Task: estimate the SevenNet-0 (machine-learned potential) result for D03 Fe3Ga in Fm-3m.
Answer: atomic volume 12 A^3/atom
In the lab, Fe3Ga (Pm-3m) shows a volume of 12.45 Å³/atom (diffraction).

Task: estimate the rev-vdW-DF2 result for beta-silicon tetrabromide ((100)-plane biaxial strain: +0.5%).
Answer: atomic volume 33 A^3/atom
In experiments on unstrained SiBr4 (P21/c), the volume is 33.91 Å³/atom (147 K, diffraction).

Q: What does PBE give for SrAu4CTe in R3m?
A: The atomic volume is 22 A^3/atom.

Task: estimate the r2SCAN result for Mg5Zn2O7 in C2/m.
Answer: atomic volume 9 A^3/atom